Simulation summary

According to mBJ, MnCuO2 (space group P-1) (P = 1.5 GPa) has a magnetization M of 0.00 μB per atom.

According to MACE-MPA-0 (machine-learned potential), CsVAs2Te7 (space group C2) has a mean atomic volume of 40.9 Å3/atom.

At the DFT-PBE level, PbAg2Ba (space group R-3m) (uniaxially strained by -1% along [0001]) shows a mean density of states in a window of roughly ±0.2 eV centred on EF of 0.309 states/eV per atom, a mean magnitude of the group velocity on the Fermi surface of 6.977 10⁵ m/s and a σ_uniaxial (tensile > 0) of -0.347 GPa.

At the DFT-PBEsol level, Ti2Pb3S7 (space group I4/mmm) (same cell size and shape as Pb3Zr2S7) shows a theoretical band-gap energy of 0.00 eV.

According to DFT-r2SCAN, GaAl4P7N12 (space group P3m1) has a mean atomic volume of 11.0 Å3/atom.

At the rVV10 level, InB3N4 (space group Imm2) shows an E_f of -0.11 eV per atom.

According to DFT-r2SCAN, Pt2Pd3Ge2Sn3 (space group P3m1) (at 4 GPa) has a mean density of states in a window of roughly ±0.2 eV centred on EF of 0.438 states/eV per atom.

According to PET-OMat-S (machine-learned potential), Li2TaNbO6 (space group R3) (-2% uniaxial strain along [0001]) has a strain energy Es of 2.670 meV/atom and a σ_uniaxial (tensile > 0) of -3.896 GPa.

At the RPBE level, Hg6Mo (space group Fm-3m) (remark: doubtful) shows a mean density of states in a window of roughly ±0.2 eV centred on EF of 0.346 states/eV per atom.

According to DFT-r2SCAN, PdPtCo2 (space group Cmmm) has a magnetization M of 1.21 μB per atom.

According to DFT (LDA), PbSnBa2O6 (space group P4/mmm) (P = 12 GPa) has a mean density of states in a window of roughly ±0.2 eV centred on EF of 0.013 states/eV per atom.

At the PET-OMat-S+D3(BJ) (machine-learned potential) level, ordered Ga0.625Al0.375Se (space group P3m1) ((0001)-plane biaxial strain: -2%) shows a strain energy Es of 7.467 meV/atom and an average in-plane stress (tensile positive) of -2.561 GPa.

According to PBE+D3(BJ), Ti3Se5Te (space group P3m1) has an E_f of -1.05 eV per atom.

According to optB88-vdW, ordered SnS1.5Se0.5 (space group P3m1) has a me* of 0.35 mₑ.

According to DFT-PBE, NiPt3GeSi3 (space group Pm) (uniaxially strained by -1% along [100]) has a mean density of states in a window of roughly ±0.2 eV centred on EF of 0.282 states/eV per atom.

According to DFT-PBE, GaSiGe2 (space group P1) (P1 order with 62% unlike pairs) (remark: doubtful: it includes the strain energy of another functional's geometry) has an E_f of 0.23 eV per atom.

At the PBE+D3(BJ) level, Mo3LiS6 (space group P-3m1) (P = 1.5 GPa) shows a relative volume change of -2.296 %.

At the PBEsol0 level, BiSb3Te6 (space group Pm) shows a theoretical band-gap energy of 0.78 eV. In experiments on BiSb3Te6 (alloy, R-3m), the band gap is 0.17 eV (FTIR absorption edge).

According to DFT-PBE, cubic perovskite MnKF3 (remark: not the ground state) has a modulus of rigidity (Hill average) of 26.47 GPa, an E_VRH of 69.63 GPa, a C11 of 107.3 GPa, a C12 of 40.51 GPa, a C44 of 22.66 GPa and a largest single-site spin moment (m_max) of 4.200 Bohr magnetons. Experimentally, MnKF3 (Pm-3m) has a shear modulus of 30.96 GPa (cubic perovskite, 298 K, Hill average of single-crystal elastic constants, ultrasonic pulse), a C11 of 114.6 GPa (perovskite, single crystal, 298 K, Brillouin light scattering), a C12 of 39.7 GPa (perovskite, 293 K, sound velocity), a C44 of 27.27 GPa (perovskite, 293 K, sound velocity) and an ordered moment of 5 μB (perovskite, for Mn).

According to PET-OMat-S (machine-learned potential), rutile (TiO2) ((110)-plane biaxial strain: -1.2%) has a mean atomic volume of 10.5 Å3/atom. In experiments on unstrained TiO2 (P42/mnm), the volume is 10.41 Å³/atom (diffraction).

At the SevenNet-l3i5 (machine-learned potential) level, β-Fe2PO5 (space group I4_1/amd) (P = 10 GPa) shows a mean atomic volume of 10.9 Å3/atom. Measurements on Fe2PO5 (I41/amd) at ambient pressure find a volume of 11.08 Å³/atom (293 K, diffraction).

According to DFT-PBE, ScTlRb2Cl6 (space group Fm-3m) has a mean atomic volume of 34.3 Å3/atom.

At the DFT-PBEsol level, Al5ZnCu3Mn3 (space group P4mm) (uniaxially strained by +1.6% along [100]) shows a mean density of states in a window of roughly ±0.4 eV centred on EF of 0.466 states/eV per atom, a spin polarisation of the electronic states near the Fermi level of -23.93 %, a largest single-site spin moment (m_max) of 2.285 Bohr magnetons, a strain energy Es of 1.423 meV/atom and a σ_uniaxial (tensile > 0) of 2.134 GPa.

At the PBE0@PBE level, Ba2OI2 (space group Ibam) shows a theoretical band-gap energy of 4.67 eV.